First-principles data

PtNiAl3, (11-20) surface slab, approximately 8 Å thick, with Co on the outermost Al sites | PBE | near-E_F spin polarization -49.96 % | largest atomic spin magnetic moment 1.877 μB
(1 0 0) ThCr2Si2-type BaPd2As2 surface, 8.9 Å thick | LDA+SOC | calculated E_gap 0.0 eV; vs lab value: bulk BaPd2As2 (I4/mmm): band gap 0 eV (a metal, no gap)
open-framework Si (Si24) | MACE-MPA-0 (machine-learned potential) | mean atomic volume 22 Å³ per atom; vs lab value: Si (Fd-3m): volume 20.02 Å³/atom (298 K, diffraction)
(0 1 0) orthorhombic TiGeO4 surface [Cmmm], 9.6 Å thick | HSE06 | electron affinity 6.3 eV
galena (PbS) [Fm-3m], neutral S-on-Pb antisite, 32-atom cell, Pb-rich | PBEsol (remark: doubtful: it includes the strain energy of another functional's geometry) | defect formation enthalpy ΔH_f 4.0 eV
(1 0 0) monoclinic ZrTiSi2 surface [P2_1/m], 10.3 Å thick | r2SCAN | calculated E_gap 0.0 eV
(0 1 0) orthorhombic GaAl2P3 surface [Imm2], 11.6 Å thick | WC | VBM depth below vacuum 5.6 eV
Li2HOI [Pnma], (001) surface, 6.5 Å film | r2SCAN | calculated E_gap 4.5 eV
orthorhombic Ag2PAs2Br [Pmn2_1] | PBE | a-axis length 3.719 angstrom | lattice parameter b 13.21 angstrom | unit-cell edge length c 6.321 angstrom | mass density 5.097 g/cm³ | mean NN distance 2.485 angstrom | smallest interatomic separation 2.344 angstrom
triclinic SiO2 [P1] | r²SCAN+D3(BJ)-ATM | ε_∞ (isotropic average) 1.981 | orientationally averaged refractive index in the long-wavelength limit 1.408; vs lab value: SiO2 (phase not stated): electronic permittivity 2.3 (from n squared); SiO2 (quartz, P3121): refractive index 1.553 (at 589.3 nm, 293 K)
(1 1 0) monoclinic LiPS3 surface [C2/m], 16.9 Å thick | PBE0@PBE | VBM depth below vacuum 7.5 eV
(11-20) trigonal In3AlP4 surface [P3m1], 8.1 Å thick | PBEsol | mean NN distance 2.447 angstrom | extent of the slab's atomic coordinates along the surface normal 6.717 angstrom | smallest interatomic separation 2.310 angstrom
(0 1 0) monoclinic GaAlAs2 surface [Cm], 8.0 Å thick | PBE | electron affinity 4.0 eV
rhombohedral MgGeTi2O6 [R3] | r2SCAN | E_form -2.7 eV/atom
orthorhombic TaWN2 [Pmn2_1] | PBEsol | DOS within ~0.2 eV of E_F 0.497 states/eV per atom
trigonal Ta3NbS8 [P-3m1], 2D sheet, 1L | optB88-vdW (remark: doubtful) | DOS within ~0.2 eV of E_F 0.491 states/eV per atom
(11-20) rhombohedral In3Al2As5 surface [R3m], 8.4 Å thick | LDA | VBM depth below vacuum 5.3 eV
(1 1 0) α-ZnCl2 surface, 6.2 Å thick | PBE | calculated E_gap 3.9 eV
monoclinic MgCd2Zn3O6 [C2] | LDA (remark: doubtful: it includes the strain energy of another functional's geometry) | alloy formation enthalpy from the P-4m2 parent compounds MgZnO2 and CdZnO2 4.494 meV atom⁻¹
(1 1 0) zinc-blende CdS surface, 10.4 Å thick | PBE0@PBE | calculated E_g^dir 3.223 eV; vs lab value: bulk CdS (F-43m): band gap 2.5 eV
monoclinic In2BrCl [Pm] | PBE | mean atomic volume 33 Å³ per atom
hexagonal MgAl3 [P6_3/mmc] | r2SCAN | mean atomic volume 17 Å³ per atom
Ti2CrCN2 [P-3m1], O substituting for C, 1 in 4 | PBEsol | a-axis length 2.992 angstrom | unit-cell edge length c 7.085 angstrom | average distance from the dopant site to its 6 nearest neighbors 2.177 angstrom | change in average atomic volume -0.564 %
trigonal NbW2MoS8 [P3m1], neutral missing sulfur atom (v_S) (site 7 of 8), 36 atoms per supercell | GFN1-xTB (tight binding) (remark: doubtful: it relaxed to a cell whose proportions differ from the given one's by over 8%) | DOS within ~0.4 eV of E_F 0.298 states/eV per atom
Ru, (0001) film, about 11 Å thick | BLYP | DOS within ~0.2 eV of E_F 1.224 states/eV per atom
orthorhombic ScHf3N [Cmcm] | PBEsol | E_form -0.8 eV/atom
La4AsN3 [Pm-3m] | PBE (remark: doubtful) | isotropic shear modulus μ (Hill approximation) 57.12 GPa | VRH Young's modulus 142.5 GPa | Poisson's ratio ν_H in the Hill approximation 0.247 | polycrystalline P-wave velocity 5.154 km/s | shear sound speed (polycrystalline) 2.986 km/s | Debye temperature from elastic wave velocities 353.2 K
rhombohedral GeCrTe3 [R-3] | LDA | magnetic moment 0.6 μ_B/atom; vs lab value: net moment 0.6 μB/atom (roughly, at 2 K, by SQUID magnetometry, on a single crystal)
Mg3Au, (0001) film, about 13 Å thick, with Ag for the outermost Mg | PBE | mean NN distance 2.705 angstrom | vertical distance between the top and bottom atoms 11.07 angstrom | nearest-neighbour separation between a substitutional atom and the host film 2.696 angstrom
(1 1 0) tetragonal TaW2Mo2 surface [I4/mmm], 9.0 Å thick | PBEsol (remark: doubtful: it includes the strain energy of another functional's geometry) | surface energy σ 3.4 J/m²
(0 1 0) orthorhombic InSb surface [Pmmn], 8.8 Å thick | LDA | surface energy σ 0.5 J/m²
(11-20) wurtzite BN surface, 7.7 Å thick | PBE | calculated E_gap 4.0 eV; vs lab value: bulk BN (hexagonal (α-BN), P63/mmc): band gap 6.0 eV (approximate)